Computed values

Compound & Symmetry & Case & Theory & Result & experiment \\
\hline
Mg$_{3}$SeTe$_{2}$ & I$\bar{4}$m2 & - & MACE-MPA-0 (machine-learned potential) & Hill shear modulus 13.93 GPa; Young's modulus E in the Hill approximation 37.46 GPa; elastic constant C$_{11}$ 63.75 GPa; elastic constant C$_{12}$ 22.44 GPa; elastic constant C$_{13}$ 33.76 GPa; elastic constant C$_{33}$ 52.99 GPa & - \\
h-scandium nitride & P6$_{3}$/mmc & - & LDA & Hill shear modulus 73.49 GPa; Young's modulus E in the Hill approximation 194.3 GPa; Poisson's ratio (Hill) 0.322 & - \\
B4AlP4As & Imm2 & - & MACE-MPA-0 (machine-learned potential) & Hill shear modulus 62.19 GPa; Young's modulus E in the Hill approximation 157.8 GPa; Poisson's ratio (Hill) 0.269; Vickers hardness (empirical model) 9.391 GPa; longitudinal wave speed c$_{L}$ in a polycrystal 7.710 km/s; transverse acoustic velocity v$_{T}$ in polycrystalline form 4.336 km/s & - \\
K3TiF7 & P4/mbm, tetragonal & - & PET-MAD-S 1.6 (machine-learned potential) & Hill shear modulus 13.71 GPa; Young's modulus E in the Hill approximation 36.31 GPa; elastic constant C$_{11}$ 38.73 GPa; elastic constant C$_{12}$ 33.80 GPa; elastic constant C$_{13}$ 25.35 GPa; elastic constant C$_{33}$ 66.37 GPa & - \\
VW$_{2}$Si$_{3}$ & Cm & - & PET-OMAD-S (machine-learned potential) & Hill shear modulus 113.6 GPa; Young's modulus E in the Hill approximation 288.3 GPa; Poisson's ratio (Hill) 0.269; longitudinal wave speed c$_{L}$ in a polycrystal 5.977 km/s; transverse acoustic velocity v$_{T}$ in polycrystalline form 3.360 km/s; Debye temperature Θ$_{D}$ from the average sound velocity 463.7 K & - \\
ordered InAl$_{0.5}$Ga$_{0.5}$S$_{3}$ & R3 & - & MACE-MPA-0 (machine-learned potential) & Hill shear modulus 24.78 GPa; Young's modulus E in the Hill approximation 67.35 GPa; elastic constant C$_{11}$ 124.7 GPa; elastic constant C$_{12}$ 73.21 GPa; elastic constant C$_{13}$ 49.12 GPa; elastic constant C$_{33}$ 126.2 GPa & - \\
SnAl$_{2}$BaO$_{6}$ & P4/mmm & - & MACE-MPA-0 (machine-learned potential) & Hill shear modulus 36.81 GPa; Young's modulus E in the Hill approximation 102.7 GPa; elastic constant C$_{11}$ 193.7 GPa; elastic constant C$_{12}$ 177.7 GPa; elastic constant C$_{13}$ 112.8 GPa; elastic constant C$_{33}$ 279.9 GPa & - \\
wurtzite GaAs & P63mc & - & GFN1-xTB (tight binding) & Hill shear modulus 29.79 GPa; Young's modulus E in the Hill approximation 75.82 GPa; E − E$_{ZB}$ 4.91 meV per atom; Poisson's ratio (Hill) 0.273; Vickers hardness (empirical model) 4.498 GPa; longitudinal wave speed c$_{L}$ in a polycrystal 4.372 km/s & GaAs (F-43m): shear modulus = 47 GPa (polycrystal, 298 K), Knoop hardness = 750 kgf/mm² (300 K), longitudinal speed of sound = 5.15 km/s (acoustic velocity for backward Brillouin scattering); GaAs (sphalerite, F-43m): Poisson's ratio = 0.29; GaAs (zincblende, F-43m): Young's modulus = 120 GPa \\
Pb4SSeTe2 & P2/m & - & PET-MAD-S 1.6 (machine-learned potential) & Hill shear modulus 22.20 GPa; Young's modulus E in the Hill approximation 57.13 GPa & - \\
NiCuFe$_{2}$ & P3m1 & - & EAM (force field) & Hill shear modulus 39.57 GPa; Young's modulus E in the Hill approximation 107.8 GPa; elastic constant C$_{11}$ 200.1 GPa; elastic constant C$_{12}$ 139.1 GPa; elastic constant C$_{13}$ 63.49 GPa; elastic constant C$_{33}$ 241.1 GPa & - \\
α-chromium & - & - & PET-MAD-S 1.6 (machine-learned potential) & Hill shear modulus 123.1 GPa; Young's modulus E in the Hill approximation 292.6 GPa; elastic constant C$_{11}$ 392.9 GPa; elastic constant C$_{12}$ 38.14 GPa; elastic constant C$_{44}$ 96.09 GPa; Poisson's ratio (Hill) 0.188 & shear modulus = 115.4 GPa, Young's modulus = 279 GPa (293 K), C11 = 339.8 GPa (bcc, 298 K), C12 = 66 GPa (single crystal), C44 = 100 GPa (bcc, single crystal, 300 K, adiabatic), Poisson's ratio = 0.21 (isotropic) \\
Fe2CoPt & Cmcm & - & PET-OMat-S (machine-learned potential) & Hill shear modulus 53.89 GPa; Young's modulus E in the Hill approximation 145.8 GPa & - \\
ordered In$_{0.5}$GaAl$_{0.5}$O$_{3}$ & R3 & - & MACE-MPA-0+D3(BJ) (machine-learned potential) & Hill shear modulus 88.50 GPa; Young's modulus E in the Hill approximation 230.3 GPa; elastic constant C$_{11}$ 351.1 GPa; elastic constant C$_{12}$ 162.6 GPa; elastic constant C$_{13}$ 112.2 GPa; elastic constant C$_{33}$ 283.6 GPa & - \\
ordered Ta$_{0.25}$Nb$_{0.75}$P & C2/m & - & PET-OMat-S (machine-learned potential) & Hill shear modulus 56.88 GPa; Young's modulus E in the Hill approximation 153.1 GPa; Poisson's ratio (Hill) 0.346; longitudinal wave speed c$_{L}$ in a polycrystal 5.741 km/s; transverse acoustic velocity v$_{T}$ in polycrystalline form 2.786 km/s; Debye temperature Θ$_{D}$ from the average sound velocity 365.9 K & - \\
Zr$_{2}$HfBa$_{3}$O$_{9}$ & P4/mmm & - & MACE-MPA-0 (machine-learned potential) & Hill shear modulus 89.05 GPa; Young's modulus E in the Hill approximation 223.7 GPa; Poisson's ratio (Hill) 0.256; longitudinal wave speed c$_{L}$ in a polycrystal 6.383 km/s; transverse acoustic velocity v$_{T}$ in polycrystalline form 3.656 km/s; Debye temperature Θ$_{D}$ from the average sound velocity 487.8 K & - \\
ordered GaSb$_{0.25}$As$_{0.75}$ & P$\bar{4}$3m & - & PBEsol & Hill shear modulus 37.90 GPa; Young's modulus E in the Hill approximation 94.64 GPa; elastic constant C$_{11}$ 98.36 GPa; elastic constant C$_{12}$ 44.98 GPa; elastic constant C$_{44}$ 47.93 GPa; Vickers hardness (empirical model) 5.722 GPa & - \\
NiPtCoCu & Pmmm & - & EAM (force field) & Hill shear modulus 58.59 GPa; Young's modulus E in the Hill approximation 159.3 GPa; Poisson's ratio (Hill) 0.359; longitudinal wave speed c$_{L}$ in a polycrystal 4.473 km/s; transverse acoustic velocity v$_{T}$ in polycrystalline form 2.096 km/s; Debye temperature Θ$_{D}$ from the average sound velocity 309.3 K & - \\
ordered PdSi$_{0.25}$Ge$_{0.75}$ & I4mm & - & MACE-MPA-0 (machine-learned potential) & Hill shear modulus 33.33 GPa; Young's modulus E in the Hill approximation 90.94 GPa; elastic constant C$_{11}$ 172.9 GPa; elastic constant C$_{12}$ 57.56 GPa; elastic constant C$_{13}$ 81.19 GPa; elastic constant C$_{33}$ 240.4 GPa & - \\
Be$_{2}$PI & P3m1 & in the unit cell of Be$_{2}$AsI & PBE+D3(BJ) & Hill shear modulus 22.41 GPa; Young's modulus E in the Hill approximation 53.07 GPa; elastic constant C$_{11}$ 116.5 GPa; elastic constant C$_{12}$ 26.55 GPa; elastic constant C$_{13}$ 0.60 GPa & - \\
NiZrSi$_{4}$ & R$\bar{3}$m & - & PET-OMat-S (machine-learned potential) & Hill shear modulus 63.01 GPa; Young's modulus E in the Hill approximation 161.1 GPa; elastic constant C$_{11}$ 193.9 GPa; elastic constant C$_{12}$ 97.14 GPa; elastic constant C$_{13}$ 63.20 GPa; elastic constant C$_{33}$ 259.4 GPa & - \\
Ti$_{7}$C$_{3}$N$_{4}$ & I4mm & - & PET-OMat-S (machine-learned potential) & Hill shear modulus 173.4 GPa; Young's modulus E in the Hill approximation 424.3 GPa; elastic constant C$_{11}$ 477.0 GPa; elastic constant C$_{12}$ 160.6 GPa; elastic constant C$_{13}$ 128.5 GPa; elastic constant C$_{33}$ 513.4 GPa & - \\
Al$_{3}$P$_{2}$As & P3m1 & - & PET-MAD-S 1.6 (machine-learned potential) & Hill shear modulus 44.79 GPa; Young's modulus E in the Hill approximation 112.2 GPa; elastic constant C$_{11}$ 143.7 GPa; elastic constant C$_{12}$ 45.62 GPa; elastic constant C$_{13}$ 36.31 GPa; elastic constant C$_{33}$ 154.5 GPa & - \\
La3Au4 & R-3 & - & SevenNet-0 (machine-learned potential) & Hill shear modulus 15.00 GPa; Young's modulus E in the Hill approximation 41.88 GPa; elastic constant C$_{11}$ 89.26 GPa; elastic constant C$_{12}$ 60.04 GPa; elastic constant C$_{13}$ 56.37 GPa; elastic constant C$_{33}$ 80.13 GPa & - \\
Ga$_{2}$BiN$_{3}$ & Cm & - & PET-MAD-S 1.6 (machine-learned potential) & Hill shear modulus 57.17 GPa; Young's modulus E in the Hill approximation 148.5 GPa; Poisson's ratio (Hill) 0.299; longitudinal wave speed c$_{L}$ in a polycrystal 5.029 km/s; transverse acoustic velocity v$_{T}$ in polycrystalline form 2.695 km/s; Debye temperature Θ$_{D}$ from the average sound velocity 374.2 K & - \\
In$_{2}$FBr & P4/mmm & - & PET-MAD-S 1.6 (machine-learned potential) & Hill shear modulus 4.47 GPa; Young's modulus E in the Hill approximation 12.50 GPa; elastic constant C$_{11}$ 28.78 GPa; elastic constant C$_{12}$ 24.37 GPa; elastic constant C$_{13}$ 8.88 GPa; elastic constant C$_{33}$ 44.72 GPa & - \\
ordered In$_{0.5}$Ga$_{0.25}$Al$_{0.25}$Sb & R3m & - & LDA & Hill shear modulus 26.24 GPa; Young's modulus E in the Hill approximation 67.07 GPa; elastic constant C$_{11}$ 88.52 GPa; elastic constant C$_{12}$ 33.33 GPa; elastic constant C$_{13}$ 27.97 GPa; elastic constant C$_{33}$ 97.37 GPa & - \\
Sc5Al2N7 & R-3m & - & MACE-MPA-0 (machine-learned potential) & Hill shear modulus 146.0 GPa; Young's modulus E in the Hill approximation 356.8 GPa; elastic constant C$_{11}$ 424.8 GPa; elastic constant C$_{12}$ 127.3 GPa; elastic constant C$_{13}$ 87.32 GPa; elastic constant C$_{33}$ 471.4 GPa & - \\
hexagonal zinc sulfide & - & - & PBEsol & Hill shear modulus 34.02 GPa; Young's modulus E in the Hill approximation 89.22 GPa; elastic constant C$_{11}$ 126.6 GPa; elastic constant C$_{12}$ 60.00 GPa; elastic constant C$_{13}$ 46.60 GPa & shear modulus = 33.3 GPa (single crystal), Young's modulus = 87.3 GPa (single crystal), C11 = 122 GPa (single crystal, ultrasonic), C12 = 60 GPa (single crystal, ultrasonic), C13 = 50.9 GPa \\
zinc-blende CdS & F-43m & - & optB88-vdW & Hill shear modulus 15.33 GPa; Young's modulus E in the Hill approximation 42.10 GPa; elastic constant C$_{11}$ 66.35 GPa; elastic constant C$_{12}$ 49.98 GPa; elastic constant C$_{44}$ 23.29 GPa & CdS (P63mc): Young's modulus = 45 GPa; CdS (hexagonal, P63mc): shear modulus = 15 GPa (polycrystal, 293 K) \\
CoAl$_{3}$ & Pm$\bar{3}$m & - & PET-OMat-S (machine-learned potential) & Hill shear modulus 61.93 GPa; Young's modulus E in the Hill approximation 160.8 GPa; elastic constant C$_{11}$ 210.2 GPa; elastic constant C$_{12}$ 93.61 GPa; elastic constant C$_{44}$ 64.48 GPa; Poisson's ratio (Hill) 0.298 & - \\
SnLiNO & Pca2$_{1}$ & - & MACE-MPA-0 (machine-learned potential) & Hill shear modulus 36.35 GPa; Young's modulus E in the Hill approximation 91.56 GPa; Poisson's ratio (Hill) 0.260; longitudinal wave speed c$_{L}$ in a polycrystal 4.836 km/s; transverse acoustic velocity v$_{T}$ in polycrystalline form 2.756 km/s; Debye temperature Θ$_{D}$ from the average sound velocity 382.9 K & - \\
ZnCd$_{2}$Te$_{3}$ & P3m1 & - & PBE & Hill shear modulus 15.25 GPa; Young's modulus E in the Hill approximation 40.26 GPa; elastic constant C$_{11}$ 59.65 GPa; elastic constant C$_{12}$ 26.25 GPa; elastic constant C$_{13}$ 23.84 GPa & - \\